Simulation summary

Within LDA, NiAgCu2(11-20) surface (space group R-3m) (thickness t = 3.9 Å) is found to have a net moment of 0.11 μB/atom. Within r2SCAN+rVV10, the (110) surface of Cr3Pd7 (space group C2/m) (14.9 Å film) (remark: not the ground state) is found to have a net moment of 1.09 μB/atom. Within PBEsol, Ta3Nb4Co6(10-11) surface (space group R-3m) (thickness t = 4.2 Å) is found to have a net moment of 0.20 μB/atom. Within vdW-DF-C09, a (001)-oriented film of Fe2Co (roughly 12 Å in thickness, corresponding to a {110} face of the cubic parent) is found to have a net moment of 2.30 μB/atom. Within r2SCAN+rVV10, Cs2Ni3S4(110) surface (space group Fmmm) (thickness t = 5.0 Å) is found to have a net moment of 0.22 μB/atom. Within r2SCAN, a (110) film of Ti2WRh (about 9 Å thick, with Cr for the outermost Ti) is found to have a net moment of 0.50 μB/atom. Within r2SCAN, CoPt3Ni2 (space group Cmmm) is found to have a net moment of 0.83 μB/atom. Within PBEsol, the (110) surface of TiMnIrGe (space group F-43m) (8.4 Å film) is found to have a net moment of 0.31 μB/atom. Within r2SCAN, UIr2Si2(100) surface (space group P4/nmm) (thickness t = 4.1 Å) (remark: not the ground state) is found to have a net moment of 0.47 μB/atom. IrNi5(10-10) surface (space group P-62m) (thickness t = 7.5 Å) was studied in PBEsol, where its net moment equals 0.67 μB/atom. GdIr2Si2(100) surface (space group I4/mmm) (thickness t = 6.1 Å) was studied in r2SCAN (remark: not the ground state), where its net moment equals 1.47 μB/atom. A (11-20)-oriented film of Co3Cu (roughly 7 Å in thickness, corresponding to a {110} face of the cubic parent) was studied in BEEF-vdW, where its net moment equals 1.24 μB/atom. FeSeO4 (space group Pmn21) was studied in EV93 (remark: not the ground state), where its net moment equals 0.67 μB/atom. The (10-10) surface of Fe7GaAl4 (space group P-3m1) (10.5 Å film) was studied in HISS, where its net moment equals 1.57 μB/atom. Within HSE06, the (100) surface of FePt4Pd4 (space group I4/mmm) (8.2 Å film) is found to have a net moment of 0.81 μB/atom. Within HSE06, FeTeO3F (space group P21/c) (remark: not the ground state) is found to have a net moment of 0.83 μB/atom. MnAsS4 (space group C2/m) was studied in rev-vdW-DF2, where its net moment equals 0.34 μB/atom. Co2PtNi8(100) surface (space group C2/m) (thickness t = 12.3 Å) was studied in BEEF-vdW, where its net moment equals 0.84 μB/atom. Within PBEsol, the (100) surface of Li2RuSnO6 (space group Pnn2) (9.8 Å film) is found to have a net moment of 0.10 μB/atom. The (001) surface of Co4Ni (space group Immm) (6.1 Å film) was studied in PBEsol+SOC, where its net moment equals 1.51 μB/atom. Within PBEsol, EuS2 (space group Immm) is found to have a net moment of 2.00 μB/atom. Within r2SCAN, Tl2RuCl2Br4(110) surface (space group C2/m) (thickness t = 5.7 Å) is found to have a net moment of 0.22 μB/atom. VMnFeGa (space group F-43m) was studied in PBEsol, where its net moment equals 0.23 μB/atom. In experiments on VMnFeGa (alloy, disordered L2_1-type Heusler, Fe/Mn mixed 50:50, Fm-3m), the saturation moment per atom is 0.23 μB (5 K, isothermal magnetization). The (100) surface of MnPd10 (space group C2/m) (13.4 Å film) was studied in vdW-DF2, where its net moment equals 0.50 μB/atom.